We ran HSE06+D3(BJ) on Hf2 Nb1 S10 Zr2 (P3m1, #156) and found that its computed bandgap is 0.00 eV.
We ran hybrid DFT (HSE06) on C1 Hg1 N2 (P2$_1$/c, #14) and found that its computed bandgap is 3.21 eV.
When Hf1 Li1 Nb1 O6 Sr1 (F$\bar{4}$3m, #216) is calculated with hybrid DFT (HSE06), the computed bandgap is 4.02 eV.
When Gd3 O1 Sn1 (Pm$\bar{3}$m, #221) is calculated with hybrid DFT (HSE06), the computed bandgap is 0.00 eV.
We ran evGW@r2SCAN on CsScTe2 (P63/mmc) (on the lattice of RbScTe2) and found that its computed bandgap is 2.39 eV.
We ran optPBE-vdW on Au1 Cu2 In2 Ni1 Ti2 (P$\bar{4}$m2, #115) and found that its computed bandgap is 0.00 eV.
We ran optB88-vdW on hexagonal La$_2$O$_3$ (P$\bar{3}$m1, #164) (+4.5% [1$\bar{1}$00]/[0001] shear strain) and found that its computed bandgap is 3.78 eV. Experiment gives unstrained La2O3 (P-3m1) a band gap of 5.4 eV (single crystal, optical absorption edge).
When CaF2 (Fm-3m) (+1% uniaxial strain along [111], other dimensions held) is calculated with DFT (LDA), the computed bandgap is 6.87 eV. In experiments on unstrained CaF2 (Fm-3m), the band gap is 12.0 eV (298 K).
We ran hybrid DFT (HSE06) on Al5 Ga1 N5 Sb1 (P3m1, #156) ((0001) in-plane biaxial strain of +1.5%) and found that its computed bandgap is 0.00 eV.
When Al1 Ga1 In4 N6 (P3, #143) is calculated with DFT (r2SCAN), the computed bandgap is 0.80 eV.
We ran hybrid DFT (HSE06) on Al6 Cu1 Ru2 (C2/c, #15) (uniaxial [010] strain of -1.5%) and found that its computed bandgap is 0.00 eV.
When Si (R-3m) is calculated with hybrid DFT (HSE06) (remark: doubtful: it relaxed to a cell whose proportions differ from the given one's by over 8%), the computed bandgap is 0.00 eV. Experiment gives Si (cubic, Fd-3m) a band gap of 1.11 eV.
When Al3 In2 P7 Tl2 (R3m, #160) is calculated with hybrid DFT (HSE06), the computed bandgap is 0.92 eV.
When Hg1 Pb1 Te3 Zn1 (I4mm, #107) (pressure: 4 GPa) is calculated with hybrid DFT (HSE06), the computed bandgap is 0.00 eV.
We ran HSE06+D3(BJ) on Pt4 S10 Sn1 (C2/m, #12) (pressure: 3 GPa) and found that its computed bandgap is 0.98 eV.
We ran hybrid DFT (HSE06) on La4ScGa3O12 (P-1) (on the lattice of La4AlGa3O12) and found that its computed bandgap is 6.20 eV.
We ran hybrid DFT (HSE06) on Ba1 O6 Sn1 Ti2 (P4/mmm, #123) and found that its computed bandgap is 2.49 eV.
We ran rev-vdW-DF2 on In1 Lu1 Sn2 (P4/nmm, #129) and found that its computed bandgap is 0.00 eV.
We ran hybrid DFT (HSE06) on 8H-SiC (+5.4% [11$\bar{2}$0]/[1$\bar{1}$00] shear strain) and found that its computed bandgap is 2.18 eV. Experiment gives unstrained SiC (8H, P63mc) a band gap of 2.86 eV (indirect, exciton gap).
When Cu3PS4 (I-42m) is calculated with DFT-PBEsol, the computed bandgap is 0.97 eV.
We ran GW (G₀W₀@HSE06) on Li1 Na1 O4 W1 (I$\bar{4}$, #82) and found that its computed bandgap is 7.85 eV.
When Sn2PtS6 (C2/m) (-1% biaxial strain in the (001) plane) is calculated with DD-r2SCANH, the computed bandgap is 2.37 eV.
When Sb2 Te3 (R$\bar{3}$c, #167) is calculated with r2SCAN-L, the computed bandgap is 0.00 eV. In the lab, Sb2 Te3 (R-3m) shows a band gap of 0.3 eV (300 K).
We ran revM06 on Y2SnTe4 (Cm) (at 1 GPa) and found that its computed bandgap is 2.32 eV.